{"formula": "SnMnCa", "sg": "No. 129", "xc": "HSE06", "calculated energy band gap [eV]": 0.4}
{"formula": "ordered Mg0.75Zn0.25S", "sg": "No. 121", "xc": "AK13", "calculated energy band gap [eV]": 5.2}
{"formula": "nickel(II) sulfide", "sg": "No. 225", "xc": "HSE06", "calculated energy band gap [eV]": 0.0, "measured": "NiS (hexagonal NiAs-type, low-temperature phase, P63/mmc): band gap 0.15 eV (single crystal, optical reflectivity)"}
{"formula": "PbCd2Se3", "sg": "P3m1", "xc": "HSE06", "calculated energy band gap [eV]": 1.7}
{"formula": "ordered In0.375Ga0.625As", "sg": "No. 160", "case": "in the In3Ga5P8 lattice", "xc": "HSE06", "calculated energy band gap [eV]": 1.2}
{"formula": "PbZnLi2O4", "sg": "No. 121", "case": "in the Li2CdPbO4 lattice", "xc": "evGW@r2SCAN", "calculated energy band gap [eV]": 2.2}
{"formula": "Cu3Rh2", "sg": "No. 166", "case": "(0001) biaxial strain, ε = +1.5%", "xc": "HSE06", "calculated energy band gap [eV]": 0.0}
{"formula": "ZrCa6Se8", "sg": "No. 225", "case": "(111) biaxial strain, ε = -2.4%", "xc": "HSE06", "calculated energy band gap [eV]": 2.4}